{"formula": "RhCuAl4", "sg": "P4/mmm", "case": "pressurized to 3 GPa", "xc": "PBEsol", "a-axis length [Å]": 4.197, "lattice parameter c [Å]": 5.426, "ρ_calc [g cm⁻³]": 4.767, "average nearest-neighbor distance [Å]": 2.498, "shortest center-to-vertex distance in the Al coordination polyhedron [Å]": 2.497, "maximum first-shell bond length around aluminum [Å]": 2.968}
{"formula": "orthorhombic zinc germanium nitride", "sg": "Pna2_1", "xc": "PBEsol", "a-axis length [Å]": 5.459, "lattice parameter b [Å]": 6.420, "lattice parameter c [Å]": 5.197, "ρ_calc [g cm⁻³]": 6.054, "average nearest-neighbor distance [Å]": 1.906, "shortest center-to-vertex distance in the Zn coordination polyhedron [Å]": 2.015, "experiment": "a = 5.467, b = 6.446, c = 5.191 Å (powder XRD, on the paper's own axes)"}
{"formula": "cryolite-type Na3GdBr6", "sg": "P2_1/c", "xc": "PBE+U", "a-axis length [Å]": 7.323, "lattice parameter b [Å]": 7.791, "lattice parameter c [Å]": 13.15, "conventional unit cell angle β [degrees]": 123.2, "experiment": "b = 7.741 Å (X-ray diffraction, on the paper's own axes)"}
{"formula": "InGaSb2", "sg": "P3m1", "case": "under uniaxial strain of -2.4% in the [11-20] direction", "xc": "PBEsol", "a-axis length [Å]": 4.446, "lattice parameter c [Å]": 7.364, "ρ_calc [g cm⁻³]": 5.734, "average nearest-neighbor distance [Å]": 2.683, "shortest center-to-vertex distance in the Ga coordination polyhedron [Å]": 2.652, "maximum first-shell bond length around gallium [Å]": 2.698}
{"formula": "gray antimony (Sb)", "xc": "PBEsol", "a-axis length [Å]": 4.314, "lattice parameter c [Å]": 11.03, "ρ_calc [g cm⁻³]": 6.826, "average nearest-neighbor distance [Å]": 2.920, "experiment": "a = 4.301, c = 11.222 Å (A7, hexagonal axes), density = 6.68 g/cm³ (alpha (grey), rhombohedral, 298 K)"}
{"formula": "SnSiO4", "sg": "P2", "xc": "PBEsol", "a-axis length [Å]": 5.738, "lattice parameter b [Å]": 5.265, "lattice parameter c [Å]": 8.393, "ρ_calc [g cm⁻³]": 4.182, "average nearest-neighbor distance [Å]": 1.720, "conventional unit cell angle β [degrees]": 98.03}
{"formula": "Cs4ClBr3", "sg": "Cmmm", "case": "-1.5% equibiaxial strain in (001)", "xc": "PBE", "a-axis length [Å]": 8.557, "lattice parameter b [Å]": 17.11, "lattice parameter c [Å]": 4.367, "ρ_calc [g cm⁻³]": 4.192, "average nearest-neighbor distance [Å]": 3.703, "shortest center-to-vertex distance in the Cl coordination polyhedron [Å]": 3.684}
{"formula": "Zn3CTe", "sg": "Pmmm", "xc": "LDA", "a-axis length [Å]": 3.339, "lattice parameter b [Å]": 3.815, "lattice parameter c [Å]": 6.423, "ρ_calc [g cm⁻³]": 6.815, "average nearest-neighbor distance [Å]": 2.150, "shortest center-to-vertex distance in the Te coordination polyhedron [Å]": 2.696}
{"formula": "In2AsSb", "sg": "P3m1", "case": "under uniaxial strain of -3% in the [0001] direction", "xc": "PBE", "a-axis length [Å]": 4.542, "lattice parameter c [Å]": 7.200, "ρ_calc [g cm⁻³]": 5.503, "average nearest-neighbor distance [Å]": 2.705, "shortest center-to-vertex distance in the As coordination polyhedron [Å]": 2.647, "maximum first-shell bond length around arsenic [Å]": 2.726}
{"formula": "HfZrTiO6", "sg": "P3m1", "xc": "LDA", "a-axis length [Å]": 3.503, "lattice parameter c [Å]": 8.426, "ρ_calc [g cm⁻³]": 7.668, "average nearest-neighbor distance [Å]": 2.088}
{"formula": "Ti3W2Al11", "sg": "P4mm", "case": "under uniaxial strain of -2.4% in the [110] direction", "xc": "PBEsol", "a-axis length [Å]": 3.797, "lattice parameter c [Å]": 16.59, "ρ_calc [g cm⁻³]": 5.612, "average nearest-neighbor distance [Å]": 2.652, "shortest center-to-vertex distance in the Al coordination polyhedron [Å]": 2.651, "maximum first-shell bond length around aluminum [Å]": 2.874}
{"formula": "antifluorite potassium telluride", "case": "pressurized to 2 GPa", "xc": "r2SCAN", "a-axis length [Å]": 7.892, "ρ_calc [g cm⁻³]": 2.780, "average nearest-neighbor distance [Å]": 3.418, "shortest center-to-vertex distance in the Te coordination polyhedron [Å]": 3.418, "maximum first-shell bond length around tellurium [Å]": 3.418, "relative volume change [%]": -10.38, "experiment": "K2Te (antifluorite, Fm-3m) at ambient pressure: a = 8.152 Å; K2Te (fluorite, Fm-3m) at ambient pressure: density = 2.51 g/cm³ (X-ray)"}
{"formula": "MgZnO2", "sg": "Cm", "case": "under uniaxial strain of +0.75% in the [100] direction", "xc": "PBE", "a-axis length [Å]": 11.96, "lattice parameter b [Å]": 3.296, "lattice parameter c [Å]": 5.676, "ρ_calc [g cm⁻³]": 4.106, "average nearest-neighbor distance [Å]": 1.990, "shortest center-to-vertex distance in the O coordination polyhedron [Å]": 1.982}
{"formula": "SrTlMnO4", "sg": "P2_12_12_1", "xc": "PBE+U", "a-axis length [Å]": 5.906, "lattice parameter b [Å]": 7.653, "lattice parameter c [Å]": 10.09}
{"formula": "SrHg", "sg": "Pm-3m", "xc": "PBE", "a-axis length [Å]": 4.019, "ρ_calc [g cm⁻³]": 7.370, "average nearest-neighbor distance [Å]": 3.481, "experiment": "a = 3.955 Å (B2)"}
{"formula": "LaGdCuO4", "sg": "Cmcm", "xc": "PBEsol", "a-axis length [Å]": 5.535, "lattice parameter b [Å]": 12.18, "lattice parameter c [Å]": 5.523, "ρ_calc [g cm⁻³]": 7.560, "average nearest-neighbor distance [Å]": 2.139}
{"formula": "α-lead(II) oxide", "sg": "P4/nmm", "xc": "rev-vdW-DF2", "a-axis length [Å]": 4.033, "lattice parameter c [Å]": 5.039, "ρ_calc [g cm⁻³]": 9.046, "average nearest-neighbor distance [Å]": 2.341, "experiment": "a = 3.976, c = 5.023 Å (tetragonal), density = 9.334 g/cm³ (litharge, tetragonal, X-ray)"}
{"formula": "MnHg2Sn2", "sg": "Fmmm", "xc": "PBEsol", "a-axis length [Å]": 6.098, "lattice parameter b [Å]": 8.172, "lattice parameter c [Å]": 8.956, "ρ_calc [g cm⁻³]": 10.32, "average nearest-neighbor distance [Å]": 2.613}
{"formula": "ScRh3Co3P4", "sg": "Pm", "case": "under uniaxial strain of -2.4% in the [010] direction", "xc": "PBEsol", "a-axis length [Å]": 6.714, "lattice parameter b [Å]": 3.464, "lattice parameter c [Å]": 6.704, "ρ_calc [g cm⁻³]": 8.023, "average nearest-neighbor distance [Å]": 2.279, "shortest center-to-vertex distance in the Co coordination polyhedron [Å]": 2.180}
{"formula": "GdCu3S3", "sg": "R-3", "xc": "PBE+U", "a-axis length [Å]": 6.736, "lattice parameter c [Å]": 19.34}
{"formula": "TbCrMn11", "sg": "Imm2", "xc": "PBE", "a-axis length [Å]": 4.658, "lattice parameter b [Å]": 8.331, "lattice parameter c [Å]": 8.279}
{"formula": "barium selenate", "sg": "F-43m", "xc": "PBEsol", "a-axis length [Å]": 7.564, "ρ_calc [g cm⁻³]": 4.301, "average nearest-neighbor distance [Å]": 1.900}
{"formula": "Ba2ZrTiO6", "sg": "P4mm", "xc": "PBEsol", "a-axis length [Å]": 5.747, "lattice parameter c [Å]": 4.180, "ρ_calc [g cm⁻³]": 6.130, "average nearest-neighbor distance [Å]": 2.139}
{"formula": "SnSi3O8", "sg": "P2/m", "case": "ordered Pm structure", "xc": "r2SCAN", "a-axis length [Å]": 4.301, "lattice parameter b [Å]": 2.809, "lattice parameter c [Å]": 8.747, "ρ_calc [g cm⁻³]": 5.201, "average nearest-neighbor distance [Å]": 1.806}
{"formula": "TaW4Mo3", "sg": "Cmmm", "case": "-1% uniaxial strain along [010]", "xc": "r2SCAN", "a-axis length [Å]": 3.189, "lattice parameter b [Å]": 4.469, "lattice parameter c [Å]": 18.00, "ρ_calc [g cm⁻³]": 15.59, "average nearest-neighbor distance [Å]": 2.740, "shortest center-to-vertex distance in the Mo coordination polyhedron [Å]": 2.735}
{"formula": "Ni2PAs", "sg": "Amm2", "case": "-1% equibiaxial strain in (001)", "xc": "PBEsol", "a-axis length [Å]": 4.859, "lattice parameter b [Å]": 3.460, "lattice parameter c [Å]": 18.42, "ρ_calc [g cm⁻³]": 7.184, "average nearest-neighbor distance [Å]": 2.317, "shortest center-to-vertex distance in the P coordination polyhedron [Å]": 2.264}
{"formula": "Ti3Nb2N5", "sg": "R-3m", "case": "at 3 GPa", "xc": "LDA", "a-axis length [Å]": 2.982, "lattice parameter c [Å]": 37.09, "ρ_calc [g cm⁻³]": 6.967, "average nearest-neighbor distance [Å]": 2.102}
{"formula": "Cu4AlGa3O8", "sg": "P-3m1", "case": "-2.4% equibiaxial strain in (0001)", "xc": "PBE", "a-axis length [Å]": 2.914, "lattice parameter c [Å]": 23.29, "ρ_calc [g cm⁻³]": 5.995, "average nearest-neighbor distance [Å]": 1.902, "shortest center-to-vertex distance in the Ga coordination polyhedron [Å]": 1.987, "maximum first-shell bond length around gallium [Å]": 1.987}
{"formula": "Al2AsSb", "sg": "P3m1", "xc": "r2SCAN", "a-axis length [Å]": 4.179, "lattice parameter c [Å]": 20.70, "ρ_calc [g cm⁻³]": 3.989, "average nearest-neighbor distance [Å]": 2.529, "shortest center-to-vertex distance in the Sb coordination polyhedron [Å]": 2.610, "maximum first-shell bond length around antimony [Å]": 2.673}
{"formula": "WMoS2Se2", "sg": "P-6m2", "case": "pressurized to 6 GPa", "xc": "PBE+D3(BJ)", "a-axis length [Å]": 3.161, "lattice parameter c [Å]": 11.83, "ρ_calc [g cm⁻³]": 8.139, "average nearest-neighbor distance [Å]": 2.450, "shortest center-to-vertex distance in the Se coordination polyhedron [Å]": 2.507, "maximum first-shell bond length around selenium [Å]": 2.507}
{"formula": "SrFe2GeO6", "sg": "P4/mmm", "case": "pressurized to 2 GPa", "xc": "PBEsol", "a-axis length [Å]": 3.733, "lattice parameter c [Å]": 7.432, "ρ_calc [g cm⁻³]": 5.898, "average nearest-neighbor distance [Å]": 2.008, "mean distance d_avg of the 6 nearest atoms from the Fe site [Å]": 1.864}
{"formula": "K2FeSe2O6", "sg": "R-3m", "xc": "PBE+U", "a-axis length [Å]": 5.676, "lattice parameter c [Å]": 18.84}